{"formula": "Hf2V2SiGe", "sg": "Cmcm", "xc": "SOGGA", "density of states within about 0.4 eV of the Fermi level [states/eV per atom]": 0.582}
{"formula": "GaHgSbTe", "sg": "R3m, rhombohedral", "case": "(112̄0)-oriented surface, 6.6 Å thick layer", "xc": "MS0", "electron affinity [eV]": 4.61}
{"formula": "SnPt₂Sr₂", "sg": "C2/c, monoclinic", "xc": "vdW-DF-cx", "density of states within about 0.2 eV of the Fermi level [states/eV per atom]": 0.530}
{"formula": "Cu₄Ni₃", "sg": "I4/mmm, tetragonal", "case": "neutral Cu vacancy (V_{Cu}) (site 2 of 2), 35-site supercell", "xc": "OFR2", "remark": "doubtful", "spin polarisation near the Fermi level [%]": -31.36, "net spin moment of the cell [μB]": 5.404}
{"formula": "WB₂", "sg": "R3̄m, rhombohedral", "case": "Ti-on-W substitution (Ti_{W}), doped with 7.14% titanium", "xc": "OFR2", "density of states within about 0.4 eV of the Fermi level [states/eV per atom]": 0.281}
{"formula": "TaRh", "case": "(001) film, about 11 Å thick ({0001} on the underlying hexagonal axes), with Cu for the outermost Rh", "xc": "HSE06", "work function [eV]": 4.49}
{"formula": "chalcopyrite InAgTe₂", "xc": "LDA", "volume [Å³/atom]": 31.6, "experiment": "volume 33.02 Å³/atom (diffraction)"}
{"formula": "GaFe₅Ge₂", "sg": "I4/mmm, tetragonal", "case": "neutral Fe vacancy (V_{Fe}) (next to 8 Fe), 32-site supercell", "xc": "r²SCAN", "density of states within about 0.4 eV of the Fermi level [states/eV per atom]": 0.796, "spin polarisation near the Fermi level [%]": -55.63, "net spin moment of the cell [μB]": 41.02, "largest spin moment on one atom [μB]": 2.687}
{"formula": "AlW₂V₃", "sg": "P4/mmm, tetragonal", "case": "(101)-oriented surface, 11.7 Å thick layer", "xc": "r2SCAN+D3(BJ)", "work function [eV]": 3.75}
{"formula": "SnGa₈", "sg": "I4/mmm, tetragonal", "case": "(110)-oriented surface, 6.1 Å thick layer", "xc": "PBEsol", "surface energy [J/m2]": 0.66}
{"formula": "Nb₂CN", "sg": "Imm2, orthorhombic", "case": "(100)-oriented surface, 8.9 Å thick layer", "xc": "r²SCAN", "work function [eV]": 4.04}
{"formula": "CoInF₆", "sg": "R3̄, rhombohedral", "case": "Zn-on-In substitution (Zn_{In}), site fraction 1/4", "xc": "r²SCAN", "remark": "doubtful: the run may have ended in a false, metastable or unconverged electronic or spin state", "density of states within about 0.4 eV of the Fermi level [states/eV per atom]": 0.239, "spin polarisation near the Fermi level [%]": -81.79}
{"formula": "Sr3Sc2Cu2O5Se2", "sg": "I4/mmm", "case": "neutral Cu vacancy, 28-atom cell", "xc": "TM", "calculated widest gap near the Fermi level [eV]": 2.169, "calculated gap between filled and empty levels [eV]": 0.000, "experiment": "undoped Sr3Sc2Cu2O5Se2 (I4/mmm): band gap 2.9 eV"}
{"formula": "ZnIr₃V₂", "sg": "P4/mmm, tetragonal", "xc": "r²SCAN", "lattice constant a [Å]": 2.802, "lattice constant c [Å]": 10.45}
{"formula": "In₂Au₃Pd₆Sb", "sg": "Immm, orthorhombic", "case": "(001)-oriented surface, 6.4 Å thick layer", "xc": "PBEsol", "density of states within about 0.2 eV of the Fermi level [states/eV per atom]": 0.460}
{"formula": "Ca5MgTe6", "sg": "C2/m", "xc": "r2SCAN+D3(BJ)", "remark": "doubtful", "mean electron mass [m_e]": 0.38}
{"formula": "Pd₃PtSb", "sg": "C2/m, monoclinic", "xc": "rMS-RPBEl", "density of states within about 0.4 eV of the Fermi level [states/eV per atom]": 0.657}
{"formula": "Nb6RuIn", "sg": "Pm-3", "case": "Ir substituting for Ru, 1 in 4", "xc": "HSE06", "substitution energy [eV]": -0.86}
{"formula": "Cu₂Pd₅Ti", "sg": "I4/mmm, tetragonal", "case": "(100)-oriented surface, 5.9 Å thick layer", "xc": "PBEsol", "calculated band gap [eV]": 0.00}
{"formula": "Al₅Ni₃PtCo", "sg": "P4mm, tetragonal", "case": "Ga-on-Al substitution (Ga_{Al}) (site 5 of 5), site fraction 1/20", "xc": "BEEF-vdW", "density of states within about 0.4 eV of the Fermi level [states/eV per atom]": 0.462}
{"formula": "AgPd₂W", "sg": "P4/mmm, tetragonal", "case": "neutral Pd vacancy (V_{Pd}), 32-atom supercell, referenced to the pure elements", "xc": "PET-MAD-S 1.6 (machine-learned potential)", "defect formation energy [eV]": 2.30}
{"formula": "RuTi₃Zr₂N₆", "sg": "C2/m, monoclinic", "xc": "r²SCAN", "energy of formation [eV/atom]": -1.49}
{"formula": "CuYSi", "sg": "P6̄m2, hexagonal", "case": "(112̄0)-oriented surface, 12.2 Å thick layer", "xc": "TM", "remark": "doubtful: it includes the strain energy of another functional's geometry", "surface energy [J/m2]": 1.86}
{"formula": "InMo₃S₃", "sg": "P6₃/m, hexagonal", "case": "(0001)-oriented surface, 6.6 Å thick layer", "xc": "r2SCAN+SOC", "remark": "doubtful: it includes the strain energy of another functional's geometry", "surface energy [J/m2]": 1.03}